DFT results

Sn3O4 (Pbam)
functional: HSE
calculated smallest direct gap: 1.820 eV

Sr6Cu2AuBi3 (Immm, No. 71)
functional: HISS
calculated smallest direct gap: 0.391 eV

ScGa2AlN4 (P2/m, No. 10)
functional: TM
calculated smallest direct gap: 2.128 eV

NaAlS2 (I-42d, No. 122)
functional: GGA-PBEsol
calculated smallest direct gap: 3.514 eV

Ra2YBiO6 (C2/m, No. 12)
functional: r²SCAN
remark: doubtful
calculated smallest direct gap: 2.579 eV

Sr3Ca3SnS8 (R-3m, No. 166), -3% uniaxial strain along [11-20]
functional: HSE
calculated smallest direct gap: 1.978 eV

Mg2In2O5 (R3m, No. 160), +3% uniaxial strain along [0001]
functional: TASK
calculated smallest direct gap: 3.214 eV

CsNaO (P4/nmm, No. 129)
functional: GW (G0W0 from HSE06)
calculated smallest direct gap: 3.110 eV

chalcopyrite MgSiP2 (I-42d, No. 122), +2% uniaxial strain along [110], other dimensions held
functional: GGA-PBEsol
calculated smallest direct gap: 1.149 eV
measured: unstrained MgSiP2 (chalcopyrite, I-42d): band gap 2.03 eV (298 K, pseudodirect, E perpendicular to c, photoconductivity)

SnMgSe2 (P6_3mc, No. 186), -0.8% uniaxial strain along [1-100]
functional: HSE
calculated smallest direct gap: 2.067 eV

BaCaW2O8 (I-4m2), on the lattice of BaSrW2O8
functional: DFT-LDA
calculated smallest direct gap: 4.477 eV

ordered GeS0.5Te1.5 (Cm, No. 8)
functional: HISS
calculated smallest direct gap: 1.048 eV

BaAgSi2P3 (P2_1/m, No. 11)
functional: HSE
calculated smallest direct gap: 2.332 eV

Cd3ZnS2Te2 (R3m, No. 160)
functional: r²SCAN
calculated smallest direct gap: 0.522 eV

Ga2AlP2As (I-4m2, No. 119), -2.25% biaxial strain in the (001) plane
functional: HSE
calculated smallest direct gap: 2.414 eV

orthorhombic MgGeN2 (Pna2_1, No. 33)
functional: HSE
calculated smallest direct gap: 4.173 eV
measured: MgGeN2 (Pna21): band gap 4.28 eV (film, optical transmittance)